Calculated properties

At the r2SCAN+rVV10 level, BaTaSe3 (P63/mmc) shows a cell volume per atom of 26.1 Å³/atom.
According to r2SCAN+rVV10, a (1 1 0)-oriented surface of YScAl (Cmcm, orthorhombic) has a workfunction of 3.67 eV.
At the DD-RSH-CAM level, tetraboron carbide (B4C) (Cm, monoclinic) shows an offset of the lowest direct gap above the band gap calculated with DD-RSH-CAM of 0.32 eV.
According to r2SCAN, Ce5Ga2Ge (I4/mcm, tetragonal) (remark: the magnetic order is undecided) has a net magnetic moment μ of 0.91 Bohr magnetons per atom.
At the r2SCAN level, a (0 1 0)-oriented surface of InTi8Nb8Sb7O48 (P1, triclinic) shows a specific surface energy of 0.93 J/m^2.
According to r2SCAN, cadmium orthovanadate (Cd3V2O8) (Cmce, orthorhombic) has a cell volume per atom of 13.3 Å³/atom.
At the r2SCAN level, Ni2In-type MnPtGa shows a largest atom-resolved magnetic moment of 4.03 μ_B, a magnetic polarization J of 1.05 T, an abs(P(EF)) of 2 % and a ferromagnetic stabilization energy relative to the lowest competing magnetic order of 8 meV per magnetic atom. In experiments on it, the saturation moment per atom is 0.8767 μB (Ni2In type, powder, 4 K, VSM magnetometry).
At the r2SCAN level, L21 Ni2TiSn shows a density ρ of 8.45 g/cm³, a decomposition energy (negative if stable) of 56 meV/atom, an atomisation energy per atom of 4.74 eV atom⁻¹ and a density of states at the Fermi level of 0.58 per eV per atom. Measurements on it find a density of 8.35 g/cm³ (AlCu2Mn type, powder, X-ray density).
At the r2SCAN level, Rh3Pt (I4/mmm, tetragonal) shows a bulk modulus of 281 GPa.
At the r2SCAN+rVV10 level, Ho3SnSe2 (Immm) shows a modulus of rigidity (G) of 47 GPa and an elastic modulus (E) of 118 GPa.
At the r2SCAN level, a (3 1 0)-oriented surface of Re2Fe3Al4 (C2/m, monoclinic) shows a specific surface energy of 2.06 J/m^2.
At the r2SCAN level, ZrGeSb (P4/nmm, tetragonal) shows a cell volume per atom of 21.2 Å³/atom.
At the the study of a defect in HSE06 (with r2SCAN+rVV10's lattice and size correction) level, a fluorine vacancy in indium(I) fluoride (InF) (Pbcm, orthorhombic) shows an EA − E_VBM of the defect (HSE06) of 0.75 eV, an energy distance from the anion vacancy's deepest charge transition level to the closer band edge with the HSE06 hybrid functional of 0.15 eV and an EC − ED (HSE06) of 0.15 eV.
According to r2SCAN+rVV10, KGdTe2 (R-3m, rhombohedral) has an elongation ratio of the Wulff shape of 1, a flatness of the crystal's equilibrium form of 1.03, a fraction of the Wulff shape covered by the predominant {hkl} family of 83 %, a weighted surface energy γ̄ (Wulff shape) of 0.42 J/m^2, a formation energy of a 5 nm nanoparticle of -1.507 eV atom⁻¹ and a particle sphericity from the Wulff construction of 0.84.
At the RPBE level, a (1 0 0)-oriented surface of Lu2Ni21B6 (Fm-3m, cubic) (no spin) shows a workfunction of 3.70 eV.
According to r2SCAN, a dilute Si impurity in Zr5BN4 (I4/m, tetragonal) has an enthalpy of solution of Si of 1.60 eV, a Si dissolution enthalpy under solute-saturated conditions of 3.51 eV and a Si solute misfit volume ΔV of 9.3 Å³.